formula & space group & case & method & remark & result & experimental value \\
\hline
fully lithiated graphite (C6Li) & - & - & PBEsol & - & density of states within about 0.2 eV of the Fermi level 0.156 states/eV per atom & - \\
AlPd & - & (001)-oriented film, thickness t ≈ 7 Å & RPBE & - & density of states within about 0.2 eV of the Fermi level 0.308 states/eV per atom & - \\
α-Sn & Fd-3m & B substituting for Sn, 1 in 32 & LAK & doubtful: it includes the strain energy of another functional's geometry & substitution energy 1.9 eV & - \\
Al2CS(11-20) surface & R3m, no. 160 & film 5.1 angstroms in thickness & PBE & - & density of states within about 0.2 eV of the Fermi level 0.241 states/eV per atom & - \\
CuPt-ordered InP0.5As0.5(11-20) surface & R3m, no. 160 & film 4.2 angstroms in thickness & LDA & doubtful: it includes the strain energy of another functional's geometry & surface energy 0.6 J/m2 & - \\
NbW3(010) surface & Cmmm, no. 65 & film 6.8 angstroms in thickness & r²SCAN & - & mean distance to the nearest neighbour 2.727 Å; distance between the film's outermost nuclei 4.655 Å; shortest distance between two atoms 2.697 Å & - \\
As3H5O10 & P-1, no. 2 & - & MACE-MPA-0+D3(BJ) (machine-learned potential) & - & volume 11 Å³/atom & volume 10.29 Å³/atom (diffraction) \\
ZrTi3O8 & Cm & Cl substituting for O (site 1 of 8), 1 in 24 & PBEsol & - & substitution energy 3.0 eV & - \\
beta-Br3Ti & - & tin substitutional on titanium, 1 out of 6 & PBE+D3(BJ) & - & density of states within about 0.4 eV of the Fermi level 0.460 states/eV per atom; net spin moment of the cell 0.052 μB; largest spin moment on one atom 0.081 μB & - \\
Ir2P & - & (111)-oriented film, thickness ≈ 10 Å, Co substituted for the outermost Ir & PBE & - & net magnetic moment 0.3 μB/atom & - \\
F3MgN3Pt3 & Pm, no. 6 & - & PBE & - & volume 14 Å³/atom & - \\
CuKS3Zr & Cmcm, no. 63 & lead substitutional on copper, 1 out of 6 & PBE & - & theoretical widest gap near the Fermi level 0.787 eV; theoretical gap between filled and empty levels 0.000 eV & undoped CuKS3Zr (Cmcm): band gap 1.4 eV (powder, diffuse reflectance) \\
GeHfO4 & Cmmm, no. 65 & neutral germanium antisite on the hafnium site, biaxially strained by -0.8% in the (010) plane (ordered-cell indices), supercell of 24 atoms, chemical potentials of the pure elements & MACE-MPA-0 (machine-learned potential) & - & formation energy 5.6 eV & - \\
α-cristobalite O2Si(001) surface & P41212, no. 92 & film 7.0 angstroms in thickness & rev-vdW-DF2 & - & ionization energy 8.3 eV & O2Si (amorphous): ionisation energy 9.4 eV \\
C2NbV & R-3m, no. 166 & - & BLYP & - & density of states within about 0.2 eV of the Fermi level 0.450 states/eV per atom; mean Fermi velocity 4.693 10⁵ m/s & - \\
ordered ZrS0.5Se1.5 & Cm, no. 8 & 2D form, 2-layer & LDA & - & hole mass (harmonic mean over directions) 0.165 m_e & - \\
Na2TaNbO6 & P4/m & - & PBE & - & theoretical band gap 2.0 eV & - \\
K4NaCl5 & I4/m & neutral H interstitial, 30-atom cell & PBEsol & - & net spin moment of the cell 1 μB; largest spin moment on one atom 0.226 μB & - \\
ordered NbAs0.5P0.5(010) surface & Imm2, no. 44 & film 6.8 angstroms in thickness & PBE & - & work function 4.3 eV & - \\
ordered HfTe1.5S1.5 & - & neutral tellurium vacancy (next to 1 S) in a sheet, 32-atom cell, chemical potentials of the pure elements & WC & doubtful: it includes the strain energy of another functional's geometry & formation energy 0.0 eV & - \\
MgPbSSe(11-20) surface & R3m, no. 160 & film 6.1 angstroms in thickness & PET-OMat-S (machine-learned potential) & - & surface energy 0.5 J/m2 & - \\
bronze-phase O2Ti(100) surface & - & film 17.6 angstroms in thickness & LDA & doubtful: it includes the strain energy of another functional's geometry & surface energy 1.0 J/m2 & O2Ti (rutile, P42/mnm): mean surface energy 2.2 J/m² (anhydrous surface) \\
ordered Ge1.5Si1.5N4 & Cc, no. 9 & antimony substitutional on germanium (site 1 of 3), 1 out of 6 & LDA & - & net spin moment of the cell 0.945 μB; largest spin moment on one atom 0.412 μB & - \\
As2Pd & C2/c, no. 15 & - & PET-OMat-S (machine-learned potential) & - & shear modulus (Hill average) 33.30 GPa; Young's modulus (Hill average) 87.05 GPa; Poisson's ratio (Hill average) 0.307; longitudinal speed of sound in a polycrystal 4.162 km/s; transverse speed of sound in a polycrystal 2.196 km/s; elastic Debye temperature 266.9 K & - \\